DFT results

With r2SCAN, we obtain for Ta8Pd in I4/mmm (at 3 GPa) a V/N of 17.4 Å³ per atom.
Calculations on half-Heusler CuMgBi with r2SCAN yield a V/N of 21.4 Å³ per atom.
Calculations on Na2K3Br5 in C2/m with PBEsol yield a V/N of 31.3 Å³ per atom.
With r2SCAN, we obtain for Ga2 Pd1 Rh3 in No. 164 a V/N of 13.9 Å³ per atom.
In the lab, N2 W1 (R-3m) shows a volume of 13.18 Å³/atom (diffraction). With PBEsol, we obtain for N2 W1 in No. 227 a V/N of 25.6 Å³ per atom.
Calculations on Mo3 Ti1 in No. 225 with EAM (force field) yield a V/N of 16.0 Å³ per atom.
Calculations on Ba1 Cd1 Pt2 in No. 166 with PET-OMat-S (machine-learned potential) yield a V/N of 26.8 Å³ per atom.
With r2SCAN, we obtain for Al2 As7 Ga4 In1 in No. 160 a V/N of 23.6 Å³ per atom.
Calculations on MnFeO3 in R3 with PBEsol yield a V/N of 9.5 Å³ per atom.
Experiment gives Gd1 O4 V1 (I41/amd) a volume of 13.63 Å³/atom (diffraction). Calculations on Gd1 O4 V1 in No. 88 with HSE06 yield a V/N of 12.2 Å³ per atom.
Calculations on TaNbCSe2 in C2/m with BEEF-vdW yield a V/N of 18.5 Å³ per atom.
Calculations on Cd3Sc3Bi3SeS2 in Cm with r2SCAN yield a V/N of 31.9 Å³ per atom.